Simulation summary

compound; space group; system; method; result; experiment
rhombohedral LiCu3HfTeS3; R3m; -; HSE06; volume per atom 21 Å³/atom; -
hexagonal CsTh2Te3; P63/mmc; -; r2SCAN; volume per atom 39 Å³/atom; -
TaNb4S4; R3m; (10-17) surface; r2SCAN; surface energy per unit area 1.3 J m⁻²; -
In6MoO12; R-3; -; r2SCAN; volume per atom 12 Å³/atom; -
SbO(AsO4); P212121; -; r2SCAN; net magnetic moment μ 0.0 Bohr magnetons per atom; -
tetragonal Hg3BeS4; I-42m; -; G0W0 with spin-orbit coupling; calculated VBM–CBM gap 1.4 eV; -
Ge3SiTe4; Pmn21; -; HSE06; "calculated minimum direct band gap 0.50 eV; calculated SOC-corrected band gap 0.39 eV"; -
monoclinic Ba21OSe6S8F12; Cm; -; r2SCAN; ΔHf -3.1 eV/atom; -
PtGaAl; F-43m; -; r2SCAN; "mass density 9.38 g/cc; energy of cohesion 4.84 eV/atom; Fermi-level density of states 0.364 per eV per atom"; -
orthorhombic CaNbBO; Cmcm; -; r2SCAN; "mass density 5.20 g/cc; energy relative to competing phases 292 meV per atom; energy of cohesion 6.13 eV/atom; Fermi-level density of states 0.13 per eV per atom"; -
monoclinic Co2ScAl3O8; P21; -; r2SCAN+U; "shear elastic modulus 93 GPa; elastic modulus (E) 241 GPa"; -
monoclinic vanadium monoxide (VO); C2/m; -; r2SCAN+U; volume per atom 11 Å³/atom; VO (Fm-3m): volume = 8.57 Å³/atom (diffraction)
tellurite (tellurium dioxide); -; -; r2SCAN+D4; "shear elastic modulus 19 GPa; elastic modulus (E) 48 GPa"; "TeO2 (P41212): Young's modulus = 45 GPa; TeO2 (paratellurite, P41212): shear modulus = 20.4 GPa (298 K, isotropic average)"
CuTiTeO6; C2; -; r2SCAN; volume per atom 11 Å³/atom; -
orthorhombic Zn2VN3; Cmc21; -; r2SCAN; compression modulus 171 GPa; -
monoclinic Nb35WN18; Cm; (201) surface; r2SCAN; surface energy per unit area 2.8 J m⁻²; -